First-principles data

Compound & Symmetry & Case & Functional & Remark & Result & lab value \\
\hline
Rh1 Ru1 Sn1 Zn1 & No. 216 & - & OFR2 & - & mean atomic volume 14.7 Å3/atom & - \\
Ag2 As1 & No. 129 & - & DFT (LDA) & - & density of states within about 0.2 eV of the Fermi energy 0.412 states/eV per atom & - \\
Ag2 Cl4 Zn1 & No. 121 & - & DFT (LDA) & doubtful: it includes the strain energy of another functional's geometry & E$_{f}$ -0.80 eV/atom & - \\
ilmenite-type MgSnO3 & R-3 & - & DFT (PBEsol) & - & average electronic part of the relative permittivity 3.934; static refractive index n(0) averaged over directions 1.984 & - \\
Na2SnSTe2 & P3m1 & - & DFT (PBEsol) & doubtful & density of states within about 0.2 eV of the Fermi energy 0.521 states/eV per atom & - \\
beta-elemental tin & No. 141 & +2% (110) biaxial strain, out-of-plane dimension fixed & PET-OMAD-S (machine-learned potential) & - & lowest zone-centre optic mode frequency (negative when imaginary) 39.80 cm⁻¹ & - \\
B1 Cu1 Hg1 Se4 Zn1 & No. 82 & - & hybrid DFT (HSE06) & - & mean atomic volume 21.1 Å3/atom & - \\
Hg4 Se3 Te1 & No. 160 & +2.4% biaxial strain parallel to (11$\bar{2}$0) & SG4 & - & strain energy 7.400 meV/atom; ⟨σ$_{∥}$⟩ (tension positive) 1.675 GPa & - \\
χ-WCo$_{3}$ & - & -3% axial strain in the [0001] direction & EAM (force field) & - & mean atomic volume 12.0 Å3/atom & unstrained WCo3 (P63/mmc): volume = 11.69 Å³/atom (diffraction) \\
Ni3N & P-6m2 & - & DFT (r2SCAN) & - & bulk modulus B 209 GPa & - \\
CuIn3Sb2Te2 & P-4m2 & -3% uniaxial strain along [100], other dimensions held & DFT (r2SCAN) & - & mean NN distance 2.710 Å; shortest bond length from Cu to its first coordination sphere 2.577 Å; largest Cu–ligand distance in the first coordination shell 2.598 Å & - \\
Br4 Hg1 Pb2 & No. 12 & - & DFT (LDA) & doubtful: it includes the strain energy of another functional's geometry & E$_{f}$ -0.88 eV/atom & - \\
As1 In4 N3 & No. 6 & - & DFT (PBEsol) & - & lowest zone-centre optic mode frequency (negative when imaginary) 46.13 cm⁻¹ & - \\
Cu1 Lu1 Si1 & No. 186 & +2% biaxial strain parallel to (0001) & DFT (PBEsol) & - & mean atomic volume 17.0 Å3/atom & unstrained Cu1 Lu1 Si1 (P63/mmc): volume = 17.33 Å³/atom (diffraction) \\
ZnSnF6 & R-3 & +1.5% biaxial strain in the (0001) plane & DFT (r2SCAN) & - & lattice parameter along the a axis 5.216 Å; c-axis lattice parameter 13.82 Å; crystal density 4.561 g/cc; mean NN distance 1.980 Å; shortest bond length from Zn to its first coordination sphere 2.019 Å; largest Zn–ligand distance in the first coordination shell 2.019 Å & unstrained ZnSnF6 (R-3): a = 5.216, c = 13.801 Å (powder) \\
Sc2 Se2 Te1 & No. 71 & at p = 1 GPa & hybrid DFT (HSE06) & - & theoretical smallest valence-to-conduction band gap at the same k-point 2.078 eV & - \\